r²SCAN gives SnC (P63mc) a volume of 16.1 Å³ per atom.

MACE-MPA-0 (machine-learned potential) gives tetragonal Mg2SSe (P4/mmm) (+1.5% uniaxial deformation along [110]) a volume of 19.5 Å³ per atom.

r²SCAN gives rhombohedral In3GaSbP3 (R3m) (-0.5% (0001) biaxial strain) a volume of 26.2 Å³ per atom.

PET-OMAD-S+D3(BJ) (machine-learned potential) gives triclinic CaGe2O5 (P-1) (+1.5% uniaxial deformation along [010]) a volume of 11.2 Å³ per atom. Experiment gives unstrained CaGe2O5 (P-1) a volume of 11.35 Å³/atom (diffraction).